Simulation summary

Task: estimate the GGA-PBEsol result for InGa2AlS6 (space group R3).
Answer: theoretical min. direct gap 1.077 eV

Q: What does HSE06@PBE give for InAlSb₂ (space group No. 115) (-0.75% biaxial strain in the (001) plane)?
A: The theoretical min. direct gap is 0.897 eV.

Q: What does GGA-PBEsol give for InGaAl2O6 (space group Pm)?
A: The theoretical min. direct gap is 1.940 eV.

Task: estimate the HSE result for BeZn₃S₃Se (space group No. 160).
Answer: theoretical min. direct gap 3.112 eV

Q: What does HSE06+SOC give for MgZnSe₂ (space group No. 156) (+0.5% uniaxial strain along [1-100])?
A: The theoretical min. direct gap is 2.476 eV.

Task: estimate the GLLB-SC result for orthorhombic tridymite (SiO2) (space group C2221) (-1% biaxial strain in the (001) plane).
Answer: theoretical min. direct gap 9.961 eV
As measured, unstrained SiO2 (P42/mnm) has an optical gap of 8.75 eV (single crystal, 290 K, optical absorption threshold).

Task: estimate the PBE0@PBE result for CaMgTe₂ (space group No. 156).
Answer: theoretical min. direct gap 3.798 eV

Task: estimate the GGA-PBE result for CrMoO₆ (space group No. 99) (on the lattice of WMoO6) (remark: doubtful: the gap is so narrow that the bands may be crossed or inverted).
Answer: theoretical min. direct gap 0.036 eV

Q: What does HSE give for BiCuSeO (space group No. 129) (at 7.5 GPa)?
A: The theoretical min. direct gap is 1.607 eV.

Q: What does HSE06@PBE give for GaAl2As3 (space group P3m1)?
A: The theoretical min. direct gap is 1.903 eV.

Q: What does PBE+D3 give for GaAlN₂ (space group No. 156) (at 20 GPa)?
A: The theoretical min. direct gap is 3.444 eV.

Q: What does HSE06@PBE give for erniggliite (Tl₂As₂SnS₆)?
A: The theoretical min. direct gap is 1.755 eV.
Measurements on Tl2As2SnS6 (P-3) find a band gap of 1.68 eV (powder, diffuse reflectance).

Q: What does GGA-PBE give for In₂SbCl (space group No. 31) (+2% uniaxial strain along [010])?
A: The theoretical min. direct gap is 0.472 eV.

Task: estimate the GGA-PBE result for MgSn₂O₅ (space group No. 63) (+2% uniaxial strain along [010], other dimensions held).
Answer: theoretical min. direct gap 1.842 eV

Q: What does GW (G0W0@PBE) give for AlCl3 (space group R-3c)?
A: The theoretical min. direct gap is 5.460 eV.

Task: estimate the r2SCAN+rVV10 result for Ba₂TiSnO₆ (space group No. 225).
Answer: theoretical min. direct gap 3.477 eV

Task: estimate the r²SCAN result for a 2D slab of gallium phosphide.
Answer: theoretical min. direct gap 2.670 eV

Q: What does PBEsol+D3 give for GaAlO₃ (space group No. 146)?
A: The theoretical min. direct gap is 3.645 eV.
Measurements on GaAlO3 (alloy, R-3c) find a band gap of 6.45 eV (film, XPS energy-loss onset).

Q: What does GGA-PBEsol give for Na3VO4 (space group I-42m)?
A: The theoretical min. direct gap is 4.130 eV.

Q: What does WC give for B1 zinc oxide (-0.8% biaxial strain in the (001) plane)?
A: The theoretical min. direct gap is 2.241 eV.
Experimentally, unstrained ZnO (P63mc) has a band gap of 3.2 eV (bulk).

Task: estimate the RPBE result for cubic perovskite rubidium germanium iodide.
Answer: theoretical min. direct gap 0.774 eV

Task: estimate the GGA-PBE result for thortveitite-type scandium disilicate (+2% biaxial strain in the (001) plane).
Answer: theoretical min. direct gap 4.496 eV

Q: What does GGA-PBE give for Pb2ZrSnO6 (space group Pmm2) (on the lattice of Pb2TiSnO6)?
A: The theoretical min. direct gap is 2.506 eV.

Q: What does rev-vdW-DF2 give for tungsten disulfide (space group No. 194) (on the lattice of WSe2)?
A: The theoretical min. direct gap is 1.373 eV.
In the lab, unstrained WS2 (P63/mmc) shows a smallest direct gap of 2.0 eV (300 K, A exciton transition energy, exciton binding not added).

Task: estimate the HSE06@PBE result for SnHfSi2O8 (space group Imm2) (-0.8% biaxial strain in the (001) plane).
Answer: theoretical min. direct gap 4.896 eV

Task: estimate the revPBE result for Y2Si2O7 (space group P21/m) (-1% uniaxial strain along [100]).
Answer: theoretical min. direct gap 5.622 eV

Task: estimate the PBEsol+U result for cubic perovskite lead hafnate.
Answer: theoretical min. direct gap 2.381 eV
Measurements on PbHfO3 (perovskite, Pbam) find a band gap of 3.4 eV (optical measurement).

Q: What does HSE06@PBE give for ferroelectric lithium niobate (space group No. 161) (-2.4% biaxial strain in the (11-20) plane)?
A: The theoretical min. direct gap is 5.450 eV.
Measurements on unstrained LiNbO3 (R3c) find a smallest direct gap of 4.3 eV (single crystal, 298 K, direct transition).

Q: What does GW (G0W0@PBE) give for cubic perovskite strontium hafnate?
A: The theoretical min. direct gap is 5.921 eV.
Experimentally, SrHfO3 (Pnma) has a band gap of 6.1 eV (film, spectroscopic ellipsometry).

Task: estimate the LDA result for rock-salt barium telluride (space group No. 225) (+2.4% uniaxial strain along [001]).
Answer: theoretical min. direct gap 1.683 eV

Task: estimate the r²SCAN result for Rb₄ZrSe₄ (space group No. 215) (on the lattice of Rb4TiSe4).
Answer: theoretical min. direct gap 3.182 eV

Q: What does AM05 give for BaTiO3 (space group Amm2)?
A: The theoretical min. direct gap is 2.631 eV.
When BaTiO3 (P4mm) is measured, the smallest direct gap is 3.05 eV (298 K, optical absorption).